Simulation summary

CdO [F-43m]
functional: DFT-r2SCAN
density ρ: 6.452 g cm⁻³
⟨d<sub>NN</sub>⟩: 2.206 Å
length of lattice vector a: 5.094 Å
shortest interatomic distance involving Cd: 2.206 Å
experimental value: CdO (cubic, Fm-3m): density 8150 kg/m³ (298 K)

rhombohedral CaAl<sub>2</sub>P<sub>2</sub> [R-3m]
functional: DFT-HSE06
calculated band gap: 0.81 eV

rutile GeO<sub>2</sub>, +0.5% [100] uniaxial strain
functional: rigid-ion Morse (force field)
strain-induced change in total energy: 0.244 meV atom⁻¹
uniaxial stress (+ tensile, − compressive): 1.659 GPa

zincblende CdS, +1% [110] uniaxial strain
functional: PBE0
calculated minimum direct energy gap: 2.597 eV
experimental value: unstrained CdS (sphalerite, F-43m): band gap 2.42 eV (298 K)

cubic PuCo<sub>2</sub> [Fd-3m]
functional: DFT-r2SCAN
DOS near E<sub>F</sub> (about ±0.2 eV): 2.010 states/eV per atom
spin polarization around the Fermi energy: 34.51 %
maximum local spin moment: 4.688 μ_B

ordered HgS0.25Se0.25Te0.5 [I-4, no. 82]
functional: Stillinger-Weber (force field)
Voigt–Reuss–Hill shear modulus: 16.78 GPa
E<sub>VRH</sub>: 45.22 GPa
C<sub>11</sub>: 66.42 GPa
C<sub>12</sub>: 41.53 GPa
C<sub>13</sub>: 40.65 GPa
C<sub>33</sub>: 65.28 GPa

rhombohedral Ta<sub>6</sub>Zr<sub>6</sub>PdPt<sub>3</sub> [R3], in the Ta<sub>6</sub>Nb<sub>6</sub>PdPt<sub>3</sub> lattice
functional: DFT-PBEsol
DOS near E<sub>F</sub> (about ±0.4 eV): 0.667 states/eV per atom

tetragonal Sr<sub>2</sub>CuGaO<sub>3</sub>S [P4/nmm], sheared by +3.6% between the [001] and [110] axes
functional: DFT-HSE06
calculated band gap: 2.03 eV
experimental value: unstrained Sr2CuGaO3S (P4/nmm): band gap 2.43 eV (powder, diffuse reflectance)

CrPt9Ag2 [P4/mmm], spins alternating (001) planes
functional: DFT-r2SCAN
DOS near E<sub>F</sub> (about ±0.4 eV): 0.953 states/eV per atom
maximum local spin moment: 3.095 μ_B
energy relative to the FM-initialized state: 15.80 meV per Cr atom

Nb3Fe2Ni [I4/mmm]
functional: SevenNet-l3i5 (machine-learned potential)
C<sub>44</sub>: 22.91 GPa
Voigt-Reuss-Hill Poisson ratio ν<sub>VRH</sub>: 0.433
polycrystalline longitudinal elastic wave velocity v<sub>l</sub>: 4.937 km s⁻¹
polycrystalline transverse sound velocity: 1.694 km s⁻¹
Debye characteristic temperature from elastic data: 234.8 K

monoclinic ordered Mg<sub>0.25</sub>Cd<sub>0.75</sub>Se [C2/m], +3% axial strain along [100] at fixed cross-section
functional: DFT-PBEsol
DOS near E<sub>F</sub> (about ±0.2 eV): 0.152 states/eV per atom
strain-induced change in total energy: 6.105 meV atom⁻¹
uniaxial stress (+ tensile, − compressive): 3.150 GPa

Hg4PbTe5 [R-3m]
functional: DFT-PBEsol
E<sub>form</sub>: -0.11 eV per atom

rhombohedral MgPbMn<sub>2</sub>Te<sub>4</sub> [R3m], in the MgHgMn<sub>2</sub>Te<sub>4</sub> lattice
functional: DFT-r2SCAN
calculated band gap: 0.73 eV

rhombohedral FeCoPt<sub>5</sub> [R3m], +1.5% axial strain along [0001] at fixed cross-section
functional: optPBE-vdW
total magnetic moment per atom: 0.88 μB per atom

tetragonal Fe<sub>3</sub>ZnCd<sub>2</sub> [P4/mmm]
functional: DFT (LDA)
DOS near E<sub>F</sub> (about ±0.2 eV): 0.610 states/eV per atom
spin polarization around the Fermi energy: -53.46 %
Voigt–Reuss–Hill shear modulus: 60.69 GPa
E<sub>VRH</sub>: 160.7 GPa
C<sub>11</sub>: 279.2 GPa
C<sub>12</sub>: 69.32 GPa

monoclinic Rh<sub>3</sub>Ni<sub>4</sub> [C2/m]
functional: PBEsol+DMFT
largest local d moment surviving at long times in the paramagnet: 0.239 μ_B
maximum instantaneous local moment of a d shell: 1.272 μ_B
quasiparticle mass enhancement factor m*/m<sub>b</sub>: 1.623